- rhombohedral Sb2Te3 (R-3m), Bi substituting for Te (3-fold site), under +3% of biaxial strain in the (0001) plane, 4.76% Bi: r2SCAN+D4 theoretical E_LUMO − E_HOMO 0.000 eV
- orthorhombic CsYHgSe3 (Cmcm, no. 63): PET-MAD-S 1.6 (machine-learned potential) volume per atom 32.1 Å3/atom; vs measured: volume 30.65 Å³/atom (153 K, diffraction)
- (0001)-oriented hexagonal ordered Sn0.5Ge0.5 surface (P-6m2, no. 187), H-terminated 14.1 Å slab: LDA average DOS within approximately ±0.2 eV of the Fermi level 0.021 states/eV per atom
- (001)-oriented rock-salt hafnium mononitride surface, 9.1 Å thick film: PBE surface energy 1.53 J m⁻²
- (010)-oriented FeB-type YPt surface (Pnma, no. 62), 9.0 Å thick film: r2SCAN+rVV10 average DOS within approximately ±0.2 eV of the Fermi level 0.564 states/eV per atom
- (100)-oriented monoclinic Sc5AlN6 surface (C2/m, no. 12), 9.4 Å thick film: PBE IP 3.26 eV
- ScCl3, Br substituting for Cl in a sheet, 1 in 24: PBE IP 7.86 eV
- vanadium(IV) oxide, (100) surface slab, around 9 angstroms thick, outermost oxygen swapped out for selenium: PBE average DOS within approximately ±0.2 eV of the Fermi level 0.464 states/eV per atom, spin polarization around the Fermi energy 71.71 %, largest atomic spin magnetic moment 1.460 μB
- (010)-oriented orthorhombic PtPdSi2 surface (Pmn21, no. 31), 11.1 Å thick film: PBEsol average DOS within approximately ±0.2 eV of the Fermi level 0.316 states/eV per atom
- (110)-oriented chalcopyrite copper gallium selenide surface, 5.9 Å thick film: PBE+D3(BJ) conduction band minimum below the vacuum level 4.56 eV; vs measured: CuGaSe2 (I-42d): electron affinity 4 eV
- rhombohedral scandium orthoaluminate (R3c, no. 161): PBEsol theoretical VBM–CBM gap 4.70 eV
- orthorhombic MgSn5O6 (Pmm2, no. 25), isolated sheet, 2L: rVV10 hole effective mass (harmonic mean over directions) 1.395 m_0
- (0001)-oriented D019 Fe3Ga surface, 4.1 Å thick film: PW91 net magnetic moment μ 1.86 μ_B/atom
- Cd6SeSTe4 (P3): PET-OMat-S+D3(BJ) (machine-learned potential) volume per atom 31.9 Å3/atom
- WHf3Se8 (Pmm2), As substituting for Se (site 4 of 4), 1 in 16: r2SCAN+rVV10 average DOS within approximately ±0.4 eV of the Fermi level 0.367 states/eV per atom
- monoclinic SnPtSSe3 (Pm, no. 6), isolated sheet, 4L: PBE+D3(BJ) (remark: doubtful: the gap is so narrow that the bands may be inverted) electron effective mass m* 0.97 m_0
- MgZn2O3 (Imm2): PBE theoretical min. direct gap 1.420 eV; vs measured: MgZn2O3 (alloy, P63mc): band gap 3.99 eV (film, optical transmission)
- LaBr2Cl (Pm): r2SCAN+D3(BJ)-ATM theoretical VBM–CBM gap 3.74 eV
- CoNiGeSi (P21/m): PBEsol volume per atom 12.3 Å3/atom
- rhombohedral Li2TaNbO6 (R-3, no. 148), W_{Nb} defect, 1 of 4 replaced: PBE (remark: doubtful) net spin magnetic moment per cell 0.001 μB, largest atomic spin magnetic moment 0.000 μB
- (100)-oriented R-manganese(IV) oxide surface, 9.0 Å thick film: LDA (remark: not the ground state) WF 6.78 eV; vs measured: MnO2 (β, P42/mnm): work function 5.38 eV (pyrolytic, high vacuum after heat treatment)
- InAl3O6 (R3), Er substituting for In, 1 in 4: PBEsol net spin magnetic moment per cell 3 μB, largest atomic spin magnetic moment 2.877 μB
- Bi2O2ClBr (P21/m), sheet, 2 layers: PBE+D3(BJ) theoretical min. direct gap 2.466 eV
- rhombohedral ordered W0.5Mo0.5S2 (R3m, no. 160), V_{Mo}⁰ defect, 24-site supercell: LDA (remark: doubtful: the moment doesn't fit the electron count, so bands are partly filled on this k-mesh) net spin magnetic moment per cell 1.839 μB, largest atomic spin magnetic moment 0.200 μB
- Mo (Im-3m): r²SCAN volume per atom 15.7 Å3/atom; vs measured: volume 15.58 Å³/atom (diffraction)
- (11-20)-oriented CuPt-ordered In0.5Ga0.5Sb surface (R3m, no. 160), 8.9 Å thick film: LDA theoretical min. direct gap 0.877 eV; vs measured: bulk In0.5Ga0.5Sb (alloy, F-43m): band gap 0.43 eV
- Sc4YN5 (C2/m), neutral N vacancy (next to 4 Sc and 2 Y), 50-atom cell: PBE (remark: doubtful) net spin magnetic moment per cell 0.333 μB, largest atomic spin magnetic moment 0.009 μB
- trigonal Ga3PSb2 (P3m1, no. 156), Hg_{Ga} defect (site 6 of 6), Hg doping level: 16.7%: PBE lattice constant a 4.252 Å, lattice parameter c 21.19 Å, average bond length at the dopant site (4 nearest neighbors) 2.594 Å, relative variation of the volume per atom 2.960 %
- (11-20)-oriented hexagonal SrFCl surface (P63/mmc, no. 194), 4.1 Å thick film: SevenNet-0 (machine-learned potential) surface energy 0.40 J m⁻²
- (10-10)-oriented hexagonal LiCaP surface (P-62m, no. 189), 6.0 Å thick film: PBEsol average nearest-neighbor distance ⟨d_NN⟩ 2.636 Å, vertical distance between the film's topmost and bottommost nuclei 4.942 Å, minimum atomic pair distance r_min 2.577 Å
- rhombohedral copper gallium disulfide (R-3m, no. 166), Sn_{Ga} defect, 1 of 7 replaced: PET-MAD-S 1.6 (machine-learned potential) ΔE_sub 0.72 eV
- (010)-oriented MnP-type nickel monogermanide surface, 6.9 Å thick film: PET-OMat-S (machine-learned potential) surface energy 1.36 J m⁻²